hexagonal LaMn6P8Rh6Sc [No. 187] by r2SCAN meta-GGA -> computed band gap 0.0 eV
hexagonal Be2Re [No. 194], (10-10) face, 3.8 Å film by HSE06 hybrid DFT -> work function 4.7 eV
Cu2ZnI4 [P-42m] by DFT-LDA -> computed widest gap near the Fermi level 1.030 eV, computed gap between filled and empty levels 1.030 eV; vs measured: Cu2ZnI4 (I-42m): band gap = 3.1 eV (film, optical absorption)
tetragonal BaO6Ta4 [No. 123], K incorporated on the Ba sublattice, 1 in 4 by r2SCAN meta-GGA -> substitution energy 1.4 eV
hexagonal MgMoN2 [No. 194], Ge incorporated on the Mg sublattice, 1 in 8 by TM -> substitution energy 4.3 eV
monoclinic HfNbSeTe3 [No. 6], neutral Nb on the Te site (site 2 of 3), 24-atom cell by r2SCAN+D3(BJ) -> density of states within about 0.4 eV of the Fermi level 0.431 states/eV per atom
orthorhombic Mo4TaV3 [No. 47], W incorporated on the vanadium sublattice (site 1 of 2), 1 in 12 by PET-OMat-S (machine-learned potential) -> substitution energy 0.0 eV
W2SnS4Se2 [P1], Cl substituting for S (site 4 of 4), 1 in 16 by HSE06 hybrid DFT (remark: doubtful: it includes the strain energy of another functional's geometry) -> substitution energy 0.1 eV
Ag5Zr3, thin (110)-oriented layer, about 7 Å thick by MS1 -> work function 4.1 eV
monoclinic C2I6SiY6 [No. 12] by DFT-LDA -> energy of mixing from Y2CI2 and Y2SiI2 in the R-3m structure 25.62 meV/atom
rhombohedral Ni4O8Zn [No. 166], Ir incorporated on the Ni sublattice (site 1 of 2), 1 in 8 by r2SCAN meta-GGA (remark: not the ground state; doubtful: the cells may differ in a second way, such as a distortion that only some of them made, so their differences needn't come from the stated change) -> mean distance from the doped site to its 6 nearest neighbours 1.980 Å, change in volume per atom 2.819 %
Ti3FeRh2 [P4/mmm] by rMS-RPBEl (remark: doubtful: it includes the strain energy of another functional's geometry) -> formation energy -0.7 eV per atom
orthorhombic PdSiTi [No. 62] by r2SCAN meta-GGA -> lattice constant a 6.336 Å, lattice constant b 3.767 Å, lattice constant c 7.388 Å; vs measured: a = 6.324, b = 3.779, c = 7.394 Å (quoted from experiment, on the paper's own axes)
orthorhombic PSeTi [No. 71], (100) face, 10.0 Å film by r2SCAN meta-GGA -> density of states within about 0.2 eV of the Fermi level 0.321 states/eV per atom
monoclinic IrSnTe4 [No. 12], (010) face, 6.1 Å film by optB88-vdW -> computed band gap 0.0 eV
monoclinic CdHg2Se2Te3Zn2 [No. 8] by AM05 (remark: doubtful: it includes the strain energy of another functional's geometry) -> energy of mixing from Cd3Hg2Se2Te3 and Zn3Hg2Se2Te3 in the Cm structure 0.870 meV/atom
Fe4Zn3, thin (001)-oriented layer, about 10 Å thick ({100} on the underlying cubic axes) by WC -> magnetic moment 1.0 μB per atom
tetragonal Al3GaNi4Y8 [No. 139] by GGA-PBEsol -> density of states within about 0.4 eV of the Fermi level 0.636 states/eV per atom, energy of mixing from Y2NiGa and Y2NiAl in the P4/mmm structure 1.479 meV/atom
hexagonal Ge2V [No. 180] by GGA-PBEsol -> bulk modulus 150 GPa
Ba6Ni5O15 [R32], Mg substituting for Ni (site 3 of 3), 1 in 5 by GGA-PBEsol -> net spin moment of the cell 0.000 μB, largest spin moment on one atom 0.000 μB
Ti2In5 [P4/mbm], Zr substituting for Ti, 25% Zr by GGA-PBEsol -> density of states within about 0.4 eV of the Fermi level 0.644 states/eV per atom
CrIr3 [P63/mmc], neutral Cr vacancy, 24-atom cell, Ir-rich by PET-OMat-S (machine-learned potential) -> formation energy 1.4 eV
CaVGe3 [P63/mmc], (11-20) surface, 12.3 Å film by GGA-PBEsol -> surface energy 1.4 J/m²
hexagonal PtTe [No. 194] by mBEEF -> volume 21 Å³ per atom; vs measured: volume = 19.93 Å³/atom (diffraction)
MgY4In3, (100) film, about 10 Å thick ({110} on the underlying cubic axes), with Hg for the outermost In by HSE06 hybrid DFT -> computed band gap 0.0 eV
monoclinic AuCa2Zn3 [No. 8] by r2SCAN meta-GGA -> volume 21 Å³ per atom
RuNi2Cu [Cm], Pt substituting for Cu, 1 in 9 by r2SCAN meta-GGA -> lattice constant a 4.451 Å, lattice constant b 2.569 Å, lattice constant c 8.436 Å, mean distance from the doped site to its 12 nearest neighbours 2.608 Å, change in volume per atom 0.944 %
VNbO4 [Cmm2], (100) surface, 9.9 Å film by GAM -> density of states within about 0.2 eV of the Fermi level 0.429 states/eV per atom, spin polarisation near the Fermi level 46.85 %, largest spin moment on one atom 2.063 μB
monoclinic Ge2HfN8Si3 [No. 12], Ga incorporated on the Si sublattice (6-fold site), 1 in 6 by HSE06 hybrid DFT -> computed widest gap near the Fermi level 2.149 eV, computed gap between filled and empty levels 0.000 eV, net spin moment of the cell 1 μB, largest spin moment on one atom 0.190 μB
monoclinic CuIrS2 [No. 11], Ti incorporated on the Ir sublattice, 1 in 8 by r2SCAN meta-GGA -> substitution energy -2.2 eV
orthorhombic GeRhTa [No. 62], (010) face, 7.7 Å film by HSE06 hybrid DFT -> density of states within about 0.2 eV of the Fermi level 0.489 states/eV per atom
monoclinic Ca2Rh2Sb [No. 15], (100) face, 19.2 Å film by HSE06 hybrid DFT (remark: doubtful: it includes the strain energy of another functional's geometry) -> surface energy 1.1 J/m²